Simulation summary

At the r2SCAN+rVV10 level, silver niobium fluoride (AgNb₃F₁₈) (space group R3̄, rhombohedral) shows a cell volume per atom of 13 Å^3/atom. At the HSE06 level, RhNbO4 (space group Cmmm) shows a calculated VBM–CBM gap of 0.8 eV. According to r2SCAN+rVV10, GdSb₁₂As₁₁Te₃₆ (space group Cm, monoclinic) has a cell volume per atom of 32 Å^3/atom. According to r2SCAN, RaSi₅PN₉ (space group Cc, monoclinic) has a bulk elastic modulus of 190 GPa. According to r2SCAN, Mn2ZnB2 (space group Cmmm) has a G-modulus of 122 GPa and a Young's modulus E of 292 GPa. At the r2SCAN+U level, cesium tantalum molybdenum oxide (Cs₈TaMo₃O₁₆) (space group P1̄, triclinic) shows a calculated VBM–CBM gap of 0.9 eV. At the r2SCAN level, the Zr-Co-Be compound ZrCo₂Be₂ (space group C2/m, monoclinic) (nonmagnetic calculation) shows a cell volume per atom of 12 Å^3/atom. According to r2SCAN, Ca₂La₂CuSb₄S₁₂ (100) (space group P1, triclinic) has an E_surf of 0.4 J/m^2. According to r2SCAN, vanadium oxide (V₁₃O₁₆) (space group I4̄3m, cubic) (face: (5 1 0)) has a Wulff-averaged surface energy of 1.24 J/m^2, a flatness of the crystal's equilibrium form of 1, an equilibrium crystal shape (ECS) elongation of 1 and a formation energy E_f of 5 nm NPs of -2.362 eV per atom. According to r2SCAN, thorium tantalum vanadium nitride (Th₂TaVN₆) (space group P2₁/c, monoclinic) has a formation energy per atom of -1.6 eV per atom. According to r2SCAN, La32Sb31 (space group Pm-3m) (no spin) has a cell volume per atom of 36 Å^3/atom. At the the study of a defect (r2SCAN, against HSE06's band edges) level, O vacancy in Mg3ZnO4 (space group Cm) shows a defect formation energy for a midgap Fermi level, minimized over the allowed atomic chemical potentials of 2.27 eV. At the r2SCAN level, the (312) face of thorium protactinium phosphide (Th₂PaP₄) (space group I4̄2d, tetragonal) shows an E_surf of 1.3 J/m^2. At the r2SCAN level, lanthanum oxide (La₂O₃) (space group C2/m, monoclinic) shows a cell volume per atom of 18 Å^3/atom. In experiments on La2O3 (Ia-3), the volume is 18.62 Å³/atom (diffraction). According to HSE06+D3, silver iodide (AgI) (space group P4/nmm, tetragonal) has a cell volume per atom of 29 Å^3/atom. As measured, AgI (P6mm) has a volume of 34.45 Å³/atom (diffraction). According to r2SCAN, the (110) face of Zr-Ag-Zn compound Zr₃Ag₂Zn₂ (space group I4/mmm, tetragonal) has a work function of 4.2 eV. According to r2SCAN, KAgMgSnO₄ (011) (space group P2₁/c, monoclinic) has an E_surf of 0.9 J/m^2. At the r2SCAN+rVV10 level, sodalite-type tetracalcium trialuminate shows a cell volume per atom of 15 Å^3/atom. When Ca4Al6O13 (I-43m) is measured, the volume is 15.12 Å³/atom (diffraction). According to PBEsol, SnV₂CS₂ (space group P3̄m1, trigonal) has a G-modulus of 36 GPa and a Young's modulus E of 99 GPa. According to HSE06, barium lutetium copper selenide (BaLuCuSe₃) (space group Cmcm, orthorhombic) has a calculated direct band gap of 2.09 eV. According to r2SCAN+rVV10, the (10-11) surface of Li3Sb(OH)6F2 (space group R-3m) has an E_surf of 0.6 J/m^2. At the r2SCAN level, Zr4TiGe3 (space group I4/mcm) shows a mean formation energy of a set of vacancies of 2.20 eV. At the r2SCAN level, PtB (space group P63/mmc) shows a cell volume per atom of 11 Å^3/atom. In the lab, it shows a volume of 9.91 Å³/atom (diffraction). At the HSE06 level, BeCN₂ (space group Pmma, orthorhombic) shows a calculated VBM–CBM gap of 3.2 eV.